Computed values

SnCdS2 (P-6m2, #187) by r2SCAN+rVV10 → theoretical VBM–CBM gap 0.52 eV
TiZr2HfO8 (Cm, #8), +1.5% biaxial strain parallel to (010) by PBEsol → theoretical VBM–CBM gap 2.89 eV
AlGa3Sb2As2 (Pmm2, #25), +3% biaxial strain parallel to (100) by PBE → theoretical VBM–CBM gap 0.00 eV
Al5Zn2Cu3 (Cm, #8), -2.4% uniaxial strain parallel to [001] by PBEsol → theoretical VBM–CBM gap 0.00 eV
Pt4ZrY (F-43m, #216), at 5 GPa by optB86b-vdW → theoretical VBM–CBM gap 0.00 eV
tausonite (STO), relaxed from Pm-3m by GW (G0W0@LDA) → theoretical VBM–CBM gap 3.38 eV; vs measured: band gap = 3.2 eV (298 K)
CoIrRu2 (P3m1, #156), under biaxial strain of +2% in the (0001) plane, other dimensions fixed by r²SCAN → theoretical VBM–CBM gap 0.00 eV
InSbO4 (P3121) by HSE06@PBE → theoretical VBM–CBM gap 3.40 eV
WReS4 (P-6m2), at 4.5 GPa by r²SCAN → theoretical VBM–CBM gap 0.00 eV
Ta3LuO9 (P21/m, #11), -0.75% biaxial strain parallel to (100) by HSE06@PBE → theoretical VBM–CBM gap 5.41 eV
TaInCl8 (P2, #3), -0.75% biaxial strain parallel to (010) by HSE06@PBE → theoretical VBM–CBM gap 4.14 eV
SiC3 (Imm2, #44) by HSE06@PBE → theoretical VBM–CBM gap 1.34 eV
CdY2S4 thiospinel, +1% biaxial strain parallel to (001) by HSE06@PBE → theoretical VBM–CBM gap 2.12 eV
CaSrTiZrO6 (F-43m) by r²SCAN → theoretical VBM–CBM gap 2.94 eV
Sn2PbBaO6 (P4/mmm, #123) by r²SCAN → theoretical VBM–CBM gap 1.90 eV
PbHgNa2Li4 (P4/mmm, #123) by PBE+D3(BJ)+SOC → theoretical VBM–CBM gap 0.00 eV
Ti3HfN4 (R-3m, #166), +1% uniaxial strain parallel to [0001] by r²SCAN → theoretical VBM–CBM gap 0.00 eV
InBAs2 (R3m, #160) by HSE06 → theoretical VBM–CBM gap 0.00 eV
Mg2SSe (P-4m2, #115), -0.8% uniaxial strain parallel to [001] by PBE0 → theoretical VBM–CBM gap 4.53 eV
GaInS3 (C2/m, #12) by HSE06@PBE → theoretical VBM–CBM gap 1.08 eV; vs measured: GaInS3 (P61): band gap = 2.73 eV (imaging spectroscopic ellipsometry)
zirconium(IV) sulfide, atomically thin sheet, in the SnS2 lattice by HSE06@PBE → theoretical VBM–CBM gap 2.09 eV
MnVNP (Cc), +0.8% biaxial strain in the (001) plane by LDA → theoretical VBM–CBM gap 0.00 eV
MnP-type platinum monogermanide, +1.5% biaxial strain parallel to (001) by LDA → theoretical VBM–CBM gap 0.00 eV; vs measured: unstrained PtGe (Pnma): band gap = 0 eV (a metal, no gap)
In4ZnMgO8 (F-43m, #216), -3% biaxial strain parallel to (001) by HSE06@PBE → theoretical VBM–CBM gap 2.98 eV
AlGa2BN4 (P3m1, #156), at 8 GPa by PBE → theoretical VBM–CBM gap 3.33 eV
TiHfS4 (P-3m1, #164), +2.4% uniaxial strain parallel to [0001] by GW (G0W0@PBE) → theoretical VBM–CBM gap 1.13 eV
Sn3PbBa2O9 (P4/mmm, #123), at 10 GPa by PBE → theoretical VBM–CBM gap 1.42 eV
TiSi2C2Sn (P3m1) by rVV10 → theoretical VBM–CBM gap 0.00 eV
normal spinel magnesium indium sulfide by r²SCAN → theoretical VBM–CBM gap 2.21 eV
GeBi2Sb2Se7 (P3m1, #156) by HSE06@PBE (remark: doubtful: the step to a band edge, which was taken from another method's bands, may not hold here) → theoretical VBM–CBM gap 0.33 eV
SnSi2O6 (C2), -1.6% biaxial strain in the (001) plane by HSE06@PBE → theoretical VBM–CBM gap 5.10 eV
Zn5CdO6 (Cm, #8), uniaxially strained by +1.6% along [001], zero transverse strain by LDA → theoretical VBM–CBM gap 0.54 eV